First-principles data

formula & symmetry & system & expt. & functional & volume [Å³ per atom] \\
\hline
MgCo3Ni3Sn6 & Cmm2 & +0.8% biaxial strain in the (001) plane & - & DFT (PBEsol) & 15.9 \\
γ-silicon nitride & Fd-3m & - & Si3N4 (P63/m): volume 10.40 Å³/atom (295 K, diffraction) & DFT (r2SCAN) & 8.2 \\